orthorhombic Ba1 Mn3 O6 [Pnma] | DFT (r2SCAN) | mean atomic volume: 13 Å³ per atom
trigonal Mg8 O32 P8 Sr3 V1 [P-3] | PBE0 | mean atomic volume: 13 Å³ per atom
orthorhombic N1 Ti1 Y2 [Immm] | DFT (r2SCAN) | mean atomic volume: 21 Å³ per atom
tetragonal Ge2 Ho2 Mg1 [P4/mbm] | DFT (r2SCAN) | mean atomic volume: 22 Å³ per atom
trigonal Ge2 Li1 Ni2 Y1 [P-3m1] | DFT (r2SCAN) | mean atomic volume: 15 Å³ per atom
tetragonal B2 Ir1 Ru2 [P4/mbm] | DFT (r2SCAN) | mean atomic volume: 11 Å³ per atom
Ti3SnC2 MAX phase [P6_3/mmc] | DFT (r2SCAN) | mean atomic volume: 13 Å³ per atom
monoclinic Ge1 Ir2 Ni8 [C2/m] | DFT (r2SCAN) | mean atomic volume: 11 Å³ per atom
hexagonal Sb3 Sc2 Y3 [P6_3/mcm], spin polarization neglected | r²SCAN+rVV10 | mean atomic volume: 25 Å³ per atom
Pu2Al3Ge [R-3m] | DFT (r2SCAN) | mean atomic volume: 20 Å³ per atom
tetragonal Be8 Ca1 Cd7 O16 [I-4] | r²SCANh | mean atomic volume: 10 Å³ per atom
L12 Pt3Ge [Pm-3m] | DFT (r2SCAN) | mean atomic volume: 15 Å³ per atom
CaLa8Sc7O24 [P-1] | hybrid DFT (HSE06) | mean atomic volume: 14 Å³ per atom
monoclinic Gd8 Nb7 O32 V1 [C2] | DFT (r2SCAN) | mean atomic volume: 13 Å³ per atom
orthorhombic N1 Sb2 Zr6 [Amm2] | DFT (r2SCAN) | mean atomic volume: 21 Å³ per atom
monoclinic Li1 Pd3 Si2 [P2_1/m] | DFT (r2SCAN) | mean atomic volume: 14 Å³ per atom
orthorhombic ordered SnSe0.75S0.25 [Pmn2_1] | hybrid DFT (HSE06) | mean atomic volume: 29 Å³ per atom
orthorhombic ZrGe2 (zirconium digermanide) [Cmcm] | DFT (PBEsol) | mean atomic volume: 18 Å³ per atom [expt.: volume 17.78 Å³/atom (diffraction)]
scheelite-type rubidium metaperiodate | hybrid DFT (HSE06) | mean atomic volume: 20 Å³ per atom [expt.: volume 19.04 Å³/atom (diffraction)]
tetragonal ScNbO4 (scandium orthoniobate) [I4_1md], spin polarization neglected | DFT (r2SCAN) | mean atomic volume: 12 Å³ per atom
half-Heusler LuPtBi | DFT (r2SCAN) | mean atomic volume: 24 Å³ per atom
orthorhombic Cu3PS4 (copper(I) tetrathiophosphate) [Pmn2_1] | DFT (r2SCAN) | mean atomic volume: 17 Å³ per atom [expt.: volume 17.52 Å³/atom (diffraction)]
monoclinic La5 Mo2 O12 [C2/m] | DFT (r2SCAN) | mean atomic volume: 15 Å³ per atom
orthorhombic Ag1 Ga3 Mg2 [Pmm2] | DFT (r2SCAN) | mean atomic volume: 18 Å³ per atom